DFT results

Formula  Space group  System  Functional  Result  experiment
SbIn3S4Te2  No. 8  -  DFT-PBEsol  calculated smallest direct gap 1.431 eV  -
scheelite-type KTcO4  I41/a  -0.8% biaxial strain in the (001) plane  DFT-PBEsol  volume 16.6 Å³/atom  unstrained KTcO4 (I41/a): volume 16.99 Å³/atom (diffraction)
Fe5CoRh2  No. 139  biaxially strained by -0.75% in the (001) plane  DFT-r2SCAN  volume 12.5 Å³/atom  -
MgSbSe3  No. 148  -  SevenNet-0+D3(BJ) (machine-learned potential)  bulk modulus 24 GPa  -